Q: What does r²SCAN+D4 give for LaBiO2Te (I4mm)?
A: The calculated band gap E_g is 1.2 eV.

Q: What does vdW-DF-cx give for Li2PdCl6 (R-3)?
A: The theoretical density is 2.91 g cm⁻³.

Task: estimate the r2SCAN result for UAl₄ (Cmmm, no. 65).
Answer: total magnetic moment per atom 0.0 μB per atom

Task: estimate the HSE06, with the vacuum from r²SCAN+rVV10 result for the (0001) facet of CdCl₂ (P3̄m1, no. 164).
Answer: ionisation energy calculated with HSE06 8.89 eV and EA (HSE06) 3.89 eV

Task: estimate the r2SCAN result for Pt₂IrGa (P4/nmm, no. 129).
Answer: theoretical density 18.45 g cm⁻³, energy above the convex hull of competing phases 133 meV atom⁻¹, cohesive energy of the solid 5.63 eV/atom and DOS(E_F) 0.57 per eV per atom

Q: What does r2SCAN give for GdCo₃ (R3̄m, no. 166)?
A: The total magnetic moment per atom is 0.8 μB per atom.
Measurements on it find a saturation moment per atom of 0.55 μB.

Q: What does PBE give for RhHg₂ (P4/mmm, no. 123)?
A: The total magnetic moment per atom is 0.0 μB per atom.

Q: What does HSE06+D3 give for Nb₆Mo₃O₁₈(SeO₃)₄(SeO₄)₂ (C2, no. 5)?
A: The calculated band gap E_g is 3.9 eV.

Q: What does r²SCAN+rVV10 give for Ba2La6Te7 (Fm-3m)?
A: The theoretical density is 5.89 g cm⁻³, the energy above the convex hull of competing phases is 122 meV atom⁻¹, the cohesive energy of the solid is 4.83 eV/atom and the DOS(E_F) is 0.30 per eV per atom.

Q: What does VASP (PBEsol with hybrid band edges) give for GeO₂ with 10^18 gallium dopant atoms per cubic centimetre, synthesized at 700 °C with the anion share set to 0.9?
A: The acceptor level E_A is 0.178 eV.

Q: What does VASP (LAK) give for the cation-first AlGaAs₂/GaAs interface with GaAs under −1% strain (remark: positive if it keeps its carrier in the second material)?
A: The valence band discontinuity is 0.321 eV and the conduction band edge discontinuity at the interface is 0.0143 eV.

Task: estimate the PBEsol result for Rb₃Cd₂Br₂F₅ (I4/mmm, no. 139).
Answer: total magnetic moment per atom 0.0 μB per atom

Q: What does r2SCAN give for β-TaON?
A: The volume is 11 A^3/atom.
Experiment gives it a volume of 10.66 Å³/atom (diffraction).

Q: What does HSE06 give for Li₅NpO₆ (C2/m, no. 12)?
A: The calculated minimum vertical gap between the valence and conduction bands is 2.96 eV.

Q: What does a learned potential, on slabs that it relaxed and DFT didn't give for Ti₂Cd₄N (P3̄m1, no. 164)?
A: The Wulff-averaged surface energy from slabs optimized by a machine learning interatomic potential without DFT relaxation is 1.13 J/m^2, the fractional contribution of the dominant facet family to the Wulff surface area, using MLFF-relaxed rather than DFT-relaxed slabs is 37 %, the Wulff shape flatness (MLIP-relaxed slabs, no DFT relaxation) is 1.5, the elongation of the equilibrium crystal shape from slabs relaxed with a machine-learned potential rather than DFT is 1 and the equilibrium morphology sphericity (slabs optimised by ML potential, not by DFT) is 0.87.

Q: What does PBE-D3(BJ) give for the SiO₂ cancrinite framework at a temperature of 360 K and a pressure of 2 bar?
A: The energy relative to quartz is 10.4 kJ/mol per T.